DFT results

AuCu3-type YIn3 (Pm-3m)
functional: PBEsol
V/N: 24 Å³ per atom
experimental value: volume = 24.33 Å³/atom (diffraction)

Sr2TiRuO6 (P4/mmm), +1.2% biaxial strain in the (100) plane
functional: PET-OMat-S (machine-learned potential)
V/N: 13 Å³ per atom

CrNbS4 (#65), uniaxial [001] strain of -1%
functional: PET-OMat-S (machine-learned potential)
V/N: 19 Å³ per atom

columbium
functional: r²SCAN
V/N: 18 Å³ per atom
experimental value: volume = 18.07 Å³/atom (diffraction)

CaCo2SnO6 (#155), external pressure of 9 GPa
functional: LDA
V/N: 9 Å³ per atom

CaMgF4 (#65), uniaxial [100] strain of +3.6%
functional: MACE-MPA-0 (machine-learned potential)
V/N: 14 Å³ per atom

HfTi3O8 (#115)
functional: CHGNet 0.3.0 (machine-learned potential)
V/N: 12 Å³ per atom

NaGdTi2O6 (#121)
functional: SevenNet-0 (machine-learned potential)
V/N: 11 Å³ per atom

K2PtH4 (#139)
functional: r2SCAN+rVV10
V/N: 18 Å³ per atom

Ba2NbSnO6 (#123)
functional: MACE-MPA-0 (machine-learned potential)
V/N: 15 Å³ per atom

Li4CaHgSn2 (#166)
functional: r2SCAN+D3(BJ)
V/N: 20 Å³ per atom

Sr2Eu3Ge10 (P-3m1)
functional: PBE+U
V/N: 26 Å³ per atom

Cu3Au-type Ni3Pt
functional: PBE
V/N: 12 Å³ per atom

GaIn3N4 (#6)
functional: GFN1-xTB (tight binding)
V/N: 16 Å³ per atom

NiCu3 (Cmmm), at 6 GPa
functional: PBEsol
V/N: 11 Å³ per atom

Ge3Sn3N8 (P-6), at 10 GPa
functional: PET-OMAD-S (machine-learned potential)
V/N: 13 Å³ per atom

NbVN2 (#156), uniaxial [1-100] strain of +1%
functional: PBE
V/N: 12 Å³ per atom

Ge6S3Se2Te (#123)
functional: SevenNet-l3i5 (machine-learned potential)
V/N: 22 Å³ per atom

ScInN2 (#166), (0001) biaxial strain, ε = -1.6%
functional: PET-OMat-S (machine-learned potential)
V/N: 12 Å³ per atom

Mn5CoO8 (#12)
functional: PBE+U
V/N: 12 Å³ per atom

MoGe (#191)
functional: AM05
V/N: 18 Å³ per atom

HfRh3 (Pm-3m)
functional: LDA
V/N: 14 Å³ per atom
experimental value: volume = 14.96 Å³/atom (diffraction)

CrNbN2 (#187)
functional: PBEsol
V/N: 9 Å³ per atom

Ba2YGaTe5 (#36), uniaxial [001] strain of -2.4%
functional: LDA
V/N: 33 Å³ per atom
experimental value: unstrained Ba2YGaTe5 (Cmc21): volume = 34.73 Å³/atom (153 K, diffraction)